Simulation summary

[HSE06@PBE] ordered ZnSe0.5Te0.5 (R3m): calculated E_g = 1.42 eV [experiment: ZnSe0.5Te0.5 (alloy, F-43m): band gap = 2.12 eV]
[r²SCAN] Fe3SO6 (R3), at p = 15 GPa: calculated E_g = 0.00 eV
[HSE06@PBE] LaYO3 (P-3m1), +2.4% biaxial strain in the (0001) plane: calculated E_g = 5.48 eV
[r2SCAN+D3(BJ)] Cd3Al2Si3C2 (P-6m2), at p = 3 GPa: calculated E_g = 0.00 eV
[LAK] CdCl2, 2D slab, in-plane strain: +1.6%, biaxial: calculated E_g = 4.67 eV
[PBE0] BaMgFeH6 (F-43m): calculated E_g = 4.13 eV
[GGA-PBE] WTiGe2Si2 (P4mm): calculated E_g = 0.00 eV
[PBE0@PBE] γ-Ge3N4: calculated E_g = 3.83 eV
[GGA-PBEsol] PdAu2In3 (Cmmm), (100) biaxial strain, ε_∥ = -3%, ε_⊥ = 0: calculated E_g = 0.00 eV
[GGA-PBE] AgCdInSb2 (Cmc21), +2% biaxial strain in the (001) plane: calculated E_g = 0.00 eV
[GGA-PBEsol] wurtzite GaAs: calculated E_g = 0.39 eV [experiment: GaAs (F-43m): band gap = 1.35 eV (direct)]
[r²SCAN] Ga2Al2SbPAs2 (Aem2), (010) biaxial strain, ε_∥ = -4.5%, ε_⊥ = 0: calculated E_g = 0.67 eV
[GGA-PBEsol] willemite-II Si3N4: calculated E_g = 3.96 eV [experiment: Si3N4 (amorphous): band gap = 5.0 eV (approximate value)]
[GGA-PBE] ordered Sn0.5Ge0.5O2 (I-4): calculated E_g = 2.70 eV
[r²SCAN] TiMoRu3Co3 (Pm): calculated E_g = 0.00 eV
[GGA-PBE] Fe2O3 (R-3c), +1.5% uniaxial strain along [1-100], other dimensions held: calculated E_g = 0.00 eV [experiment: unstrained Fe2O3 (hematite, R-3c): band gap = 2.2 eV]
[rSCAN] ordered Ge0.5Si0.5O2 (Cmmm): calculated E_g = 3.79 eV
[GGA-PBE] PdCo (P-3m1), (0001)-plane biaxial strain: -2% (remark: not the ground state): calculated E_g = 0.00 eV [experiment: unstrained Pd0.5Co0.5 (alloy): band gap = 0 eV (metallic, no gap)]
[PBE+D3] Cs2SnGeI6 (P4/m): calculated E_g = 0.47 eV [experiment: Cs2SnGeI6 (alloy, R3m): band gap = 1.5 eV (film, optical absorption)]
[GGA-PBE] HfZr2SiO8 (Pmm2), using the HfZr2TiO8 cell parameters: calculated E_g = 1.39 eV
[rev-vdW-DF2] BC2N (P2221), (010)-plane biaxial strain: -2.4%: calculated E_g = 2.30 eV [experiment: unstrained BC2N (phase not stated): band gap = 2.0 eV]
[GGA-PBEsol] ZrGeSi2O8 (I-4), (001)-plane biaxial strain: -0.75%: calculated E_g = 2.57 eV
[GGA-PBEsol] Ca4GeN4 (P21/c), (010) biaxial strain, ε_∥ = +3%, ε_⊥ = 0: calculated E_g = 1.36 eV
[GGA-PBEsol] moissanite-6H (SiC), initial space group P63mc: calculated E_g = 1.91 eV [experiment: band gap = 2.86 eV (6H, 298 K, indirect)]